Calculated properties

C10H4O2Se4 in P-1, on the lattice of C10H4O2S4 by HSE06+D3 -> mean distance to the nearest neighbour 1.372 Å, mean distance from the Se site to its first shell of neighbours 2.178 Å
La4Ag3Au in P4/mmm by DFT-PBEsol -> density of states within about 0.2 eV of the Fermi level 1.079 states/eV per atom
15R-zinc sulphide, [0001] axis strained uniaxially by +1.5% by M06-SX -> computed smallest direct gap 3.374 eV [measured: unstrained ZnS (β, F-43m): band gap = 3.54 eV (300 K)]
RhCu2Al3 in P-3m1 by DFT-HSE06 -> density of states within about 0.2 eV of the Fermi level 0.171 states/eV per atom
MnPt4CoNi3 in Imm2, (001) in-plane biaxial strain of +2% by DFT-r2SCAN -> density of states within about 0.2 eV of the Fermi level 0.786 states/eV per atom, spin polarisation near the Fermi level -35.50 %, largest spin moment on one atom 3.905 μB, energy relative to the unstrained cell 11.57 meV/atom, mean in-plane stress, positive in tension 6.712 GPa
Sc4GaN5 in I-4m2, same cell size and shape as In4GaN5 by DFT-HSE06 -> computed smallest direct gap 3.433 eV
YLuSi2 in Amm2 by DFT (LDA) -> density of states within about 0.2 eV of the Fermi level 0.515 states/eV per atom, mean Fermi velocity 4.515 10⁵ m/s
RuPtPdCu in F-43m, same cell size and shape as FePtPdCu by DFT-PBEsol -> net moment 0.39 μB per atom
Sc3Ti3FeBiSb in P-6 by MVS -> net moment 0.33 μB per atom
titanium diselenide, 2D sheet by PET-OMat-S (machine-learned potential) (remark: without LO-TO splitting) -> top optical phonon 300 cm⁻¹
Cd4Sb2S in I4/mmm by r2SCAN+SOC -> computed band gap 0.00 eV
USnO4 in I4_1/amd by DFT-HSE06 -> computed band gap 1.11 eV
Ir3Si in I4/mcm by DFT-r2SCAN -> computed band gap 0.00 eV
RaPbCl6 in R-3 by DFT-HSE06 -> computed smallest direct gap 2.739 eV, hole mass (harmonic mean over directions) 1.988 m_e
In3GaTeSe2S in P1 by HSE06+D3 -> density 5.107 g/cm³, mean distance to the nearest neighbour 2.553 Å, lattice constant a 7.963 Å, lattice constant b 7.981 Å, lattice constant c 9.775 Å
C10H10Cl2HgN6O2 in P-1, under an applied pressure of 6 GPa by r2SCAN+D3(BJ) -> volume 8.9 Å³ per atom [measured: C10H10Cl2HgN6O2 (P-1) at ambient pressure: volume = 11.54 Å³/atom (298 K, diffraction)]
CsH3Zn2S2O10 in C2/m by SevenNet-0 (machine-learned potential) -> lowest optical phonon at the zone centre (negative if imaginary) -31.48 cm⁻¹
Fe6Co in R-3m, under an applied pressure of 3 GPa by DFT-PBEsol -> change in volume -1.382 %
CaClI in C2/m by HSE06+D3(BJ) -> computed band gap 5.31 eV
orthorhombic silicon diselenide, (001) in-plane biaxial strain of -3% by r2SCAN+D3(BJ) -> volume 26.4 Å³ per atom [measured: unstrained SiSe2 (Ibam): volume = 28.25 Å³/atom (diffraction)]
Cs2PbTe2 in Ibam by DFT-HSE06 -> volume 52.0 Å³ per atom
InAl3BSb5 in R3m by DFT-r2SCAN -> density of states within about 0.2 eV of the Fermi level 0.034 states/eV per atom
Ag3TiF7 in R3m by DFT-PBEsol -> median energy of the optical transitions 6.614 eV
Co5Pd2 in C2/m by BEEF-vdW -> computed band gap 0.00 eV